Calculated properties

Q: What does DFT (r2SCAN) give for La3Y2ScO9 (P3m1) (remark: doubtful)?
A: The harmonic mean of the directional hole effective masses is 6.190 m_0.

Q: What does MS-B86bl give for ZrFe2Sn (Fm-3m) (on the lattice of ZrRu2Sn)?
A: The mean density of states in a window of roughly ±0.2 eV centred on E_F is 1.655 states/eV per atom, the average Fermi velocity is 1.472 10⁵ m/s, the spin polarization P close to the Fermi level is -74.43 % and the largest atomic spin magnetic moment is 2.370 μ_B.

Task: estimate the optB86b-vdW result for BiTe (No. 216) (remark: doubtful: it includes the strain energy of another functional's geometry).
Answer: formation energy from the elements 0.28 eV atom⁻¹
As measured, BiTe (P-3m1) has a formation enthalpy of -34 kJ/mol, or -0.1762 eV/atom (298 K, EMF of concentration cells).

Q: What does r2SCAN+SOC give for La2YBiTe2 (No. 44) (uniaxial strain ∥ [001]: +2.4%, transverse dimensions constant)?
A: The mean density of states in a window of roughly ±0.2 eV centred on E_F is 0.568 states/eV per atom.

Q: What does DFT-PBEsol give for ZnInGeAs3 (No. 8) (under biaxial strain of +3% in the (001) plane)?
A: The calculated energy band gap is 0.00 eV.

Q: What does PET-OMat-S (machine-learned potential) give for Ba3GeBr2 (No. 71)?
A: The bulk modulus is 19 GPa.

Task: estimate the DFT-PBEsol result for Y2AuPt3 (P4mm).
Answer: bulk modulus 136 GPa

Q: What does r2SCAN+D3(BJ) give for SnTeS4 (No. 2)?
A: The mean atomic volume is 23.8 Å^3/atom.

Q: What does DFT (r2SCAN) give for BaC2 (C2/c)?
A: The bulk modulus is 41 GPa.

Task: estimate the hybrid DFT (HSE06) result for La2NiSb (Pnma).
Answer: formation energy from the elements -0.93 eV atom⁻¹

Q: What does PET-MAD-S 1.6 (machine-learned potential) give for ZrSeS (No. 115) ([100] axis strained uniaxially by +1%)?
A: The mean atomic volume is 25.4 Å^3/atom.

Q: What does PET-OMat-S (machine-learned potential) give for BeSiP2 (No. 38)?
A: The bulk modulus is 87 GPa.